Computed values

DFT (PBE) run on manganous bromide (C2/m), +3% shear strain between [010] and [001] finished: net magnetic moment = 0.0 μB/atom
DFT (LDA) run on As2P5I3 (Cm), at 6 GPa (remark: doubtful) finished: density of states within about 0.2 eV of the Fermi level = 0.330 states/eV per atom
DFT (PBEsol) run on Ga2AlN3 (P3m1), +1.5% biaxial strain in the (0001) plane finished: energy relative to the unstrained cell = 6.747 meV/atom, mean in-plane stress, positive in tension = 6.504 GPa
DFT (PBEsol) run on CoIrMn2Ge2 (P-6m2), -2% biaxial strain in the (0001) plane finished: volume = 13 Å³/atom
hybrid DFT (HSE06) run on InScSi2O7 (C2), at 6 GPa finished: computed band gap = 5.7 eV
HSEsol run on Ti8O13 (R-3) finished: computed band gap = 0.5 eV
rev-vdW-DF2 run on arsenous iodide (R-3), at 1 GPa finished: mean electron effective mass = 0.39 m_e
DFT (PBEsol) run on 14H-carborundum, +0.8% uniaxial strain along [11-20] finished: mean transverse strain = -0.124 %
PET-OMat-S (machine-learned potential) run on cubic cadmium(II) selenide (F-43m), -1.5% uniaxial strain along [001] finished: volume = 30 Å³/atom; vs measured: unstrained CdSe (P63mc): volume = 28.05 Å³/atom (diffraction)
DFT (PBE) run on wurtzite AlN (P63mc), +1.5% biaxial strain in the (0001) plane finished: static dielectric constant = 9; vs measured: unstrained AlN (P63mc): static permittivity = 8.8 (at 10 GHz)
DFT (PBEsol) run on cadmium dichloride (Pnnm) finished: formation energy = -1.1 eV/atom; vs measured: CdCl2 (R-3m): formation enthalpy = -391.5 kJ/mol (298 K)
DFT (r2SCAN) run on rock-salt cadmium monosulfide (remark: without LO-TO splitting) finished: highest zone-center phonon frequency = 139 cm-1; vs measured: CdS (F-43m): highest zone-centre phonon = 246 cm⁻¹ (film, 4.1 nm, 100 K, in situ resonant Raman)